[r²SCAN] Hf6Sn2Ge (space group P-62m): lattice constant a = 7.579 Å, lattice constant c = 3.806 Å, density = 12.11 g/cm³, mean distance to the nearest neighbour = 2.829 Å, mean distance from Hf to its 11 nearest neighbours = 3.113 Å
[r²SCAN] Ca3LaAl8 (space group R3m), Ta_{Ca} center (next to 12 Al, 3 Ca and 1 La), 16.7% Ta doping: lattice constant a = 5.578 Å, lattice constant c = 27.47 Å, mean distance from the doped site to its 16 nearest neighbours = 3.238 Å, change in volume per atom = -4.503 %
[HSE06] Rb2PdN2O4Cl2 (space group Cmce): lattice constant a = 15.24 Å, lattice constant b = 7.799 Å, lattice constant c = 7.994 Å, density = 3.079 g/cm³, mean distance to the nearest neighbour = 1.835 Å, shortest distance between two atoms = 1.226 Å [observed: a = 15.123, b = 7.75, c = 7.776 Å (diffraction, on the paper's own axes)]
[HSE06] Cd2CuP2O8 (space group P-1): lattice constant a = 4.840 Å, lattice constant b = 5.632 Å, lattice constant c = 6.797 Å, density = 4.758 g/cm³, mean distance to the nearest neighbour = 1.675 Å, shortest distance between two atoms = 1.522 Å [observed: a = 4.798, b = 5.58, c = 6.722 Å (single crystal, 295 K, single-crystal diffraction, on the paper's own axes)]
[r²SCAN] VMoAs4 (space group Cm), P_{As} center (next to 3 As, 2 Mo and 1 V), 1/24 substitution: lattice constant a = 9.042 Å, lattice constant b = 3.319 Å, lattice constant c = 7.549 Å, mean distance from the doped site to its 6 nearest neighbours = 2.539 Å, change in volume per atom = -0.662 %
[r²SCAN] Pb2SnS2Se (space group P1), Cl_{Se} center (next to 3 Pb and 3 Sn), 1/6 substitution: lattice constant a = 6.051 Å, lattice constant b = 7.355 Å, lattice constant c = 8.538 Å, mean distance from the doped site to its 6 nearest neighbours = 3.159 Å, change in volume per atom = 0.273 %
[HSE06] KTlSe2 (space group I4/mcm): lattice constant a = 8.209 Å, lattice constant c = 7.138 Å, density = 5.543 g/cm³, mean distance to the nearest neighbour = 2.892 Å, shortest distance between two atoms = 2.681 Å
[PBEsol] Sc4Bi2O (space group I4/mmm): lattice constant a = 4.281 Å, lattice constant c = 15.40 Å, density = 7.219 g/cm³, mean distance to the nearest neighbour = 2.481 Å, shortest distance between two atoms = 2.141 Å